C15 CaNi2 (Fd-3m): calculated and measured properties

Lattice constant a: experiment: 7.251 Å (cubic Laves phase, powder, X-ray diffraction); 7.241 Å (297 K, powder XRD); 7.252 Å (cubic Laves phase, powder XRD) | calculated: GGA-PBE 7.201 Å; GGA-PBEsol 7.07 Å
Band gap: experiment: 0 eV (a metal, no gap) | calculated: TPSS 0.00 eV; LDA 0.00 eV; GGA-PBE 0.00 eV; vdW-DF-cx 0.00 eV; r²SCAN 0.00 eV; LDA (VWN) 0.00 eV; revPBE 0.00 eV; PBEsol+DMFT 0.00 eV; OFR2 0.00 eV; optPBE-vdW 0.00 eV; GGA-PBEsol 0.00 eV; AM05 0.00 eV; HSEsol 0.00 eV; PBEsol+SOC 0.00 eV